Computed values

| Crystal | Space group | System | Method | Remark | Result | observed |
|---|---|---|---|---|---|---|
| Tl₂AlF₆ | C2/m, monoclinic | - | DFT (PBEsol) | - | crystal density 6.730 g/cm^3; mean nearest-neighbour distance 1.945 Å; cell length a 7.037 Å; lattice constant b 7.409 Å; c-axis lattice parameter 5.712 Å; lattice parameter β (conventional cell) 114.4 degrees | - |
| ordered AuAl₀.₅Ga₀.₅O₂ | R3̄m, rhombohedral | - | GAM | - | atomic volume 12.4 Å³/atom | - |
| BaLaPd₂P₂ | P3̄m1, trigonal | -2.4% biaxial strain in the (0001) plane | SevenNet-l3i5 (machine-learned potential) | - | E(ε) − E(0) 12.58 meV/atom; mean in-plane stress (negative in compression) -3.813 GPa | - |
| CsCl-type MgLa | - | - | MACE-MPA-0 (machine-learned potential) | - | formation energy -0.12 eV atom⁻¹ | formation enthalpy = -24.3 kJ/mol (298 K) |
| Pd2Ni2Al | I4/mmm | - | WC | doubtful: it includes the strain energy of another functional's geometry | formation energy -0.38 eV atom⁻¹ | - |
| V₄W₃ | R3̄m, rhombohedral | - | MACE-MPA-0 (machine-learned potential) | - | stiffness matrix element C44 93.38 GPa; Poisson's ratio (Hill) 0.376; longitudinal acoustic velocity (polycrystalline average) 5.486 km/s; polycrystalline transverse sound velocity 2.443 km/s; Debye temperature from elastic constants 335.7 K | - |
| V₃Fe | Pm3̄n, cubic | - | PET-OMat-S (machine-learned potential) | - | longitudinal acoustic velocity (polycrystalline average) 6.974 km/s; polycrystalline transverse sound velocity 3.600 km/s; Debye temperature from elastic constants 516.7 K | - |
| BaZnPbGa₂ | Imm2, orthorhombic | - | DFT (PBEsol) | - | average DOS within approximately ±0.2 eV of the Fermi level 0.311 states/eV per atom; polycrystalline shear modulus in the Voigt-Reuss-Hill approximation 24.29 GPa; Young's modulus E in the Hill approximation 62.27 GPa; Poisson's ratio (Hill) 0.282; longitudinal acoustic velocity (polycrystalline average) 3.264 km/s; polycrystalline transverse sound velocity 1.800 km/s | - |
| Zr₃B₂ | P4/mbm, tetragonal | - | hybrid DFT (HSE06) | - | atomic volume 15.1 Å³/atom | - |
| PbZrO₃ | R3̄c, rhombohedral | on the lattice of CaZrO3 | r2SCANh | - | computed minimum vertical band gap 4.026 eV | - |
| RbGeBi | P6₃mc, hexagonal | - | r2SCAN+D3(BJ) | - | formation energy -0.22 eV atom⁻¹ | - |
| PbZn2Se2Te | P3m1 | - | DFT (PBEsol) | - | atomic volume 28.4 Å³/atom | - |
| LaCuAuGa2 | I-4m2 | - | r2SCAN+SOC | - | atomic volume 19.7 Å³/atom | - |
| CaInAlSe₄ | I4̄, tetragonal | - | DFT (r2SCAN) | - | computed band gap 2.88 eV | - |
| LaZnPb | P63mc | - | DFT (PBEsol) | - | crystal density 8.873 g/cm^3; mean nearest-neighbour distance 2.955 Å; cell length a 4.762 Å; c-axis lattice parameter 7.842 Å; ⟨d⟩ from the Pb site to its 3 NNs 2.749 Å | - |
| TaTiW₂ | Fm3̄m, cubic | - | EAM (force field) | - | atomic volume 16.7 Å³/atom | - |
| Pb₃ZnS₄ | Pmm2, orthorhombic | - | PET-OMat-S (machine-learned potential) | - | atomic volume 26.1 Å³/atom | - |
| Pb₂Ge₃C | Cm, monoclinic | - | DFT (PBEsol) | - | atomic volume 23.7 Å³/atom | - |
| CuNb₂Sb₃ | P4̄m2, tetragonal | - | DFT (r2SCAN) | - | atomic volume 19.8 Å³/atom | - |
| Cu₂GeS₃ | Imm2, orthorhombic | +4.5% biaxial strain in the (100) plane, other dimensions held | PET-OMAD-S (machine-learned potential) | - | E(ε) − E(0) 39.01 meV/atom; mean in-plane stress (negative in compression) 6.977 GPa | - |
| Ruddlesden–Popper K₃Cd₂F₇ | - | - | evGW@r2SCAN | - | absorption edge at α = 10 μm⁻¹ 10.20 eV; optical reflectivity at a wavelength of 589 nm 2.224 %; n at 589 nm 1.351; Im(ñ) at 589 nm 0.000; n at 193 nm 1.398; Im(ñ) at 193 nm 0.000 | - |
| Fe5Co2Pt2Ni | P4mm | +1.2% biaxial strain in the (100) plane | DFT (PBEsol) | - | average DOS within approximately ±0.2 eV of the Fermi level 0.839 states/eV per atom; spin polarisation in the vicinity of the Fermi level -57.50 %; maximum local spin moment 2.878 Bohr magnetons; E(ε) − E(0) 3.886 meV/atom; mean in-plane stress (negative in compression) 4.434 GPa | - |
| Be₂CuInTe₄ | I4̄2m, tetragonal | - | SevenNet-l3i5 (machine-learned potential) | - | atomic volume 27.3 Å³/atom | - |
| Bi₂AsTe | R3̄m, rhombohedral | - | PET-OMat-S (machine-learned potential) | - | stiffness matrix element C44 27.40 GPa; Poisson's ratio (Hill) 0.394; longitudinal acoustic velocity (polycrystalline average) 2.891 km/s; polycrystalline transverse sound velocity 1.209 km/s; Debye temperature from elastic constants 130.5 K | - |
| B2 MnPd | Pm3̄m, cubic | -1% biaxial strain in the (111) plane | MS1 | not the ground state | atomic volume 14.6 Å³/atom | unstrained MnPd (Pm-3m): volume = 15.63 Å³/atom (diffraction) |
| Cu₂TiSe₂Te | Imm2, orthorhombic | -3% biaxial strain in the (001) plane | hybrid DFT (HSE06) | - | atomic volume 23.2 Å³/atom | - |
| InAl5As3P3 | P3m1 | -2.25% uniaxial strain along [11-20], other dimensions held | DFT (PBEsol) | doubtful: the gap is so narrow that the bands may be inverted | CBM effective mass 0.32 m₀ | - |
| C₆H₄INO | P2₁, monoclinic | - | GAM | doubtful | relative permittivity ε_r (electronic contribution, averaged over directions) 4.482; n_avg (long-wavelength limit, mean over directions) 2.117 | - |
| Al₃N₂As | Cmc2₁, orthorhombic | - | HSE06+BSE | - | refractive index at 589 nm including excitonic effects 2.906 | - |
| RuPdSb | F-43m | - | r2SCAN+rVV10 | - | formation energy -0.06 eV atom⁻¹ | - |
| Cd5Cu | Cmmm | at 2 GPa | SevenNet-0 (machine-learned potential) | - | atomic volume 19.5 Å³/atom | - |
| C₄H₁₀Br₂CuN₁₀ | P1̄, triclinic | at 8 GPa | r2SCAN+D3(BJ) | - | magnetic moment 0.04 μB/atom | - |